Calculations on Ag2AlGaO4 (P-3m1) with hybrid DFT (HSE06) yield a theoretical band gap of 2.42 eV.
Calculations on CS2O3F2 (P3121) with r²SCAN+D4 yield a shear modulus of 11 GPa and a Young's modulus of 26 GPa.
Calculations on La2Ni4AlSi3 (P4mm) with DFT (r2SCAN) yield a density of 6.20 g/cm³, an energy above competing phases of 49 meV/atom, a cohesive energy of 5.11 eV/atom and a states at Fermi level of 0.80 per eV per atom.
Calculations on CHf4N3 (R-3m) with a learned potential, quasi-harmonic to first order, on a structure that the potential relaxed and DFT didn't yield a thermal expansion along c at 300 K by a learned potential of 6.0 10⁻⁶/K.
With DFT (r2SCAN), we obtain for berlinite (AlPO4) (P3121) a theoretical band gap of 6.52 eV. In the lab, AlPO4 (phase not stated) shows an optical gap of 8.1 eV.
With r²SCAN+rVV10, we obtain for ThTe (Pm-3m) a volume of 28.4 Å³/atom. As measured, it has a volume of 28.27 Å³/atom (diffraction).
With DFT (r2SCAN), we obtain for V10Ge3Si3 (Fmm2) a net moment of 0.00 μB/atom.
Calculations on Cu3Ni4ScO12 (Im-3) with r²SCAN+DMFT at 600 K, paramagnetic yield a largest instantaneous local moment along one axis by DMFT of 1.27 μB, a paramagnet's largest lasting local moment along one axis by DMFT of 0.35 μB and a paramagnet's gap by DMFT of 0.0 eV.
With DFT (r2SCAN), we obtain for Ag2HgS3SeSi (Pmn21) a net moment of 0.00 μB/atom.
Calculations on the (001) facet of MnPrRhSi2 (I-4m2) with DFT (r2SCAN) yield a surface energy of 1.74 J/m2.
With G0W0 with the Bethe-Salpeter equation (from r²SCAN), we obtain for GeSSe (I212121) an energy of the lowest direct exciton by G0W0 and the Bethe-Salpeter equation of 3.20 eV and a theoretical binding energy of the exciton that the optical gap counts of 0.30 eV.
Calculations on hexagonal YGaO3 (P63cm) with G₀W₀@r²SCAN (with r²SCAN's spin-orbit coupling added) yield a theoretical least direct gap by G0W0 with spin-orbit coupling of 5.36 eV and a theoretical excess of the least direct gap over the band gap by G0W0 with spin-orbit coupling of 0.00 eV.